{"formula": "hexagonal TaNbInC (11-20) surface", "sg": "P-6m2", "case": "6.3 Å slab", "xc": "HSE06", "computed band gap Eg [eV]": 0.00}
{"formula": "tetragonal Au₂Zn₂In (100) surface", "sg": "P4/mbm", "case": "7.8 Å slab", "xc": "SG4", "computed band gap Eg [eV]": 0.00}
{"formula": "tetragonal tin", "sg": "P4₃2₁2", "xc": "HSE06", "computed band gap Eg [eV]": 0.52, "observed": "Sn (Fd-3m): band gap 0 eV (at an unstated temperature)"}
{"formula": "monoclinic cobalt phosphosulfide (100) surface", "sg": "P2₁/c", "case": "10.7 Å slab", "xc": "HISS", "computed band gap Eg [eV]": 1.63, "observed": "bulk CoPS (pyrite-type derivative, tetragonal): band gap 0.4 eV (298 K)"}
{"formula": "Co3AuSn2", "sg": "P-3m1", "xc": "HSE06", "computed band gap Eg [eV]": 0.00}
{"formula": "orthorhombic MgHg₂Se₃ (100) surface", "sg": "Imm2", "case": "8.6 Å slab", "xc": "EV93", "computed band gap Eg [eV]": 1.43}
{"formula": "triclinic Hf₄ZrTiS₂Se₁₀", "sg": "P1", "xc": "LDA", "computed band gap Eg [eV]": 0.15}
{"formula": "tetragonal BaRh₂GaAs (100) surface", "sg": "I4mm", "case": "8.4 Å slab", "xc": "r2SCAN", "computed band gap Eg [eV]": 0.00}
{"formula": "HfZrO", "sg": "P2/m", "xc": "r2SCAN+rVV10", "computed band gap Eg [eV]": 0.00}
{"formula": "trigonal PbBiSbO₆", "sg": "P312", "xc": "LDA", "computed band gap Eg [eV]": 0.88}
{"formula": "tetragonal CdHgS₂ (100) surface", "sg": "P-4m2", "case": "18.6 Å slab", "xc": "HSE06", "computed band gap Eg [eV]": 1.51}
{"formula": "monoclinic VAlO₃", "sg": "P2₁/m", "xc": "HISS", "remark": "not the ground state", "computed band gap Eg [eV]": 4.36}